| formula | symmetry | experiment | theory | volume per atom [Å^3/atom] |
|---|---|---|---|---|
| Ni | I4/mmm | Ni (Fm-3m): volume = 10.94 Å³/atom (293 K, diffraction) | r²SCAN | 10.6 |
| orthorhombic Ta₂WMo₂Si₃ | No. 72 | - | r²SCAN | 14.9 |
| monoclinic Eu₃Ga₂P₄ | No. 15 | volume = 24.00 Å³/atom (90 K, diffraction) | r²SCAN | 23.5 |
| tetragonal MgHf₄N₅ | No. 87 | - | r²SCAN | 11.3 |
| triclinic CsGa₂PaBr₈ | No. 2 | - | r2SCAN+rVV10 | 35.5 |
| orthorhombic Mg₆Ir₅Cu | No. 65 | - | r²SCAN | 14.8 |
| monoclinic Na₂Sr₂TeO₆ | No. 12 | - | r²SCAN | 16.6 |
| tetragonal BaAuAl₂Si | No. 107 | - | r²SCAN | 21.8 |